DFT results

[rev-vdW-DF2] CrSBr [Pmmn, #59], ε_[001] = -1.6%, uniaxial: magnetization M = 1.00 μB per atom; vs observed: unstrained CrSBr (orthorhombic layered van der Waals, Pmmn): saturation moment per atom 0.9167 μB (single crystal, in a saturating field, magnetization)
[PBEsol] MoCoSi4 [Cmmm, #65]: magnetization M = 0.11 μB per atom
[PBE] TlDySeTe [R3m, #160]: magnetization M = 1.21 μB per atom
[PW91] MnHfSr2O6 [P4/mmm, #123], +2.4% equibiaxial strain in (001) (remark: not the ground state): magnetization M = 0.30 μB per atom